When antimony pentoxide (No. 65) is calculated with MACE-MPA-0 (machine-learned potential), the heat of formation is -1.36 eV per atom. When Sb2O5 (cubic) is measured, the formation enthalpy is -234.4 kcal/mol (298 K). When MgTiO3 (Pm-3m) (at 8 GPa) is calculated with GGA-PBEsol, the cell volume per atom is 10.6 Å³/atom. As measured, MgTiO3 (R-3) at ambient pressure has a volume of 10.25 Å³/atom (diffraction). We ran GGA-PBEsol on HgZn3S3Se (No. 156) and found that its hole effective mass (harmonic mean over directions) is 0.325 m_0. We ran CHGNet 0.3.0 (machine-learned potential) on VNbO4 (No. 113) (-0.8% (110) biaxial strain) and found that its cell volume per atom is 11.4 Å³/atom. We ran GGA-PBE on YLuO3 (No. 167) and found that its cell volume per atom is 13.8 Å³/atom. We ran PBE+D3(BJ) on Hf3ZrS5Se3 (No. 6) (under uniaxial strain of +3% in the [100] direction) and found that its hole effective mass (harmonic mean over directions) is 0.293 m_0, its E(ε) − E(0) is 7.589 meV/atom and its uniaxial stress σ (positive in tension) is 3.607 GPa. We ran EAM (force field) on Ti2MoCo (No. 123) and found that its elastic stiffness coefficient c44 is 89.22 GPa, its Hill-averaged Poisson ratio is 0.321, its vL (polycrystal) is 5.731 km s⁻¹, its S-wave velocity of the polycrystalline material is 2.941 km s⁻¹ and its Debye temperature (elastic) is 392.7 K. When ordered AlP0.5Sb0.5 (No. 160) (+1.2% [1-100]/[11-20] shear strain) is calculated with SevenNet-l3i5+D3(BJ) (machine-learned potential), the E(ε) − E(0) is 0.324 meV/atom and the τ is 0.356 GPa.